MACE-MPA-0+D3(BJ) (machine-learned potential) gives In3GaSe2S2 (P3m1) (remark: without LO-TO splitting) an ω_max(Γ) of 283 cm-1.
PET-OMat-S (machine-learned potential) predicts that NiRhMnGe (F4̄3m, cubic) has a lowest optical phonon frequency at Γ (imaginary shown as negative) of 122.2 cm-1.
GGA-PBEsol predicts that Mn₂CuAgSb₂ (P4̄m2, tetragonal) (+1.5% biaxial strain in the (001) plane) has an average volume per atom of 17.9 Å3/atom.
revPBE predicts that Au (Fm-3m) has an average volume per atom of 18.6 Å3/atom. Experiment gives Au (Fm-3m) a volume of 16.96 Å³/atom (diffraction).
LDA gives WNbCN (Pmm2, orthorhombic) a DOS near E_F (about ±0.4 eV) of 0.132 states/eV per atom and a total energy with respect to the Cm-ordered phase of -4.924 meV per atom.
GGA-PBE predicts that ordered BaZr₀.₅Ti₀.₅O₃ (P4/mmm, tetragonal) (-2.4% biaxial strain in the (001) plane) (remark: doubtful) has a hole effective mass m_h* harmonically averaged over directions of 1.175 m₀.
HSE06@PBE gives ordered Ge₀.₅Si₂.₅N₄ (I4̄, tetragonal) (+4.5% biaxial strain in the (100) plane, other dimensions held) a calculated minimum direct band gap of 4.493 eV.
GGA-PBE predicts that CaFCl (P63/mmc) (-1% biaxial strain in the (11-20) plane) has a calculated minimum direct band gap of 5.558 eV.
GGA-PBE predicts that tantalum(V) oxide (Cmmm, orthorhombic) (-2% biaxial strain in the (100) plane) (remark: doubtful) has an electron effective mass of 0.40 m₀.
GGA-PBEsol gives TaSiGe (F222, orthorhombic) a formation enthalpy of -0.38 eV per atom.
rev-vdW-DF2 gives gallium(II) selenide (P6₃/mmc, hexagonal) (+2% biaxial strain in the (11-20) plane) a calculated VBM–CBM gap of 0.00 eV. Measurements on unstrained GaSe (phase not stated) find a band gap of 2.05 eV (298 K).
GGA-PBEsol predicts that ordered Mg₀.₅Zn₀.₅O (P3m1, trigonal) (at 1.5 GPa) has a static ε_r of 7.5.
HSE06@PBE predicts that KLiTa2O6 (R32) has a calculated minimum direct band gap of 4.379 eV.
GGA-PBE gives YSc2N3 (Immm) (at 4 GPa) a unit-cell edge length a of 3.261 angstrom, a b lattice parameter of 4.643 angstrom, a c lattice constant of 9.806 angstrom, a crystal density of 4.941 g/cm³, a mean distance to the closest neighbouring atom of 2.264 angstrom and a distance from yttrium to the closest atom in its first coordination shell of 2.321 angstrom.
PET-OMAD-S+D3(BJ) (machine-learned potential) gives Al₄In₃P₃As₄ (R3m, rhombohedral) an average volume per atom of 23.3 Å3/atom.
GGA-PBEsol predicts that spinel dicobalt titanate (Fd3̄m, cubic) has a DOS near E_F (about ±0.4 eV) of 0.684 states/eV per atom and a maximum atom-resolved spin moment of 2.530 μB. When Co2TiO4 (alloy, Fd-3m) is measured, the ordered moment is 2.11 μB (for Co, 1.6 K, neutron powder diffraction).
MACE-MPA-0 (machine-learned potential) predicts that Zn₄CdMgO₆ (P3m1, trigonal) (+1.5% uniaxial strain along [1-100], other dimensions held) has an elastic strain energy of 1.457 meV per atom and a uniaxial stress σ (positive in tension) of 2.365 GPa.
PET-OMAD-S (machine-learned potential) gives ordered HgS₀.₅Se₀.₅ (P3m1, trigonal) a formation enthalpy of -0.19 eV per atom.
AM05+U gives Ga₃Er (Pm3̄m, cubic) an average volume per atom of 18.1 Å3/atom. Experiment gives it a volume of 18.67 Å³/atom (diffraction).
r²SCAN predicts that BaCaZr2O6 (P4/mmm) has a calculated VBM–CBM gap of 3.80 eV.
HSE06+D3(BJ) predicts that Sc₃LaN₄ (Cmmm, orthorhombic) (P-1 order) has a total energy with respect to the Cmmm-ordered phase of 0.000 meV per atom.
GGA-PBEsol gives YGe₂NbO₈ (I4̄, tetragonal) (+1% uniaxial strain along [100]) an average volume per atom of 10.6 Å3/atom.
HSE03 predicts that Na3FeO4 (Pmn21) has a calculated VBM–CBM gap of 1.77 eV.
GLLB-SC predicts that yttrium(III) oxide (P2₁/m, monoclinic) has an electron effective mass of 0.96 m₀.
GGA-PBE predicts that a freestanding sheet of iridium dioxide has a workfunction of 6.40 eV.
MACE-MPA-0 (machine-learned potential) predicts that RbLiO (P63/mmc) has a G_VRH of 29.60 GPa, a VRH-averaged elastic modulus E of 73.39 GPa, an elastic stiffness coefficient c11 of 95.93 GPa, an elastic stiffness coefficient c12 of 30.57 GPa, an elastic stiffness coefficient c13 of 20.61 GPa and an elastic stiffness coefficient c33 of 88.99 GPa.
LDA gives InAl3C3 (P-6m2) (+1% uniaxial strain along [0001]) a unit-cell edge length a of 3.372 angstrom, a c lattice constant of 9.447 angstrom, a crystal density of 4.138 g/cm³, a mean distance to the closest neighbouring atom of 2.003 angstrom, a distance from carbon to the closest atom in its first coordination shell of 1.947 angstrom and a maximum first-shell C–neighbour separation r_max of 2.137 angstrom.
GGA-PBE gives Ti3MoRuCo (P4mm) (+1% biaxial strain in the (001) plane) a DOS near E_F (about ±0.2 eV) of 0.783 states/eV per atom, a spin polarization ratio near the Fermi energy of -5.87 %, a maximum atom-resolved spin moment of 0.587 μB, an elastic strain energy of 2.952 meV per atom and an average in-plane normal stress (+ tensile, − compressive) of 3.492 GPa.
GGA-PBE gives Hf₅SnN₈ (F4̄3m, cubic) an electron effective mass of 0.37 m₀.
GGA-PBE gives NiMn₄Dy₂Si₄ (C2/m, monoclinic) an average volume per atom of 15.4 Å3/atom.
LDA predicts that PbRuO4 (Cmmm) (at 4 GPa) has a magnetic moment per atom of 0.00 Bohr magnetons per atom.
GGA-PBE predicts that LaAlTa2S8 (Cm) has an average volume per atom of 24.1 Å3/atom.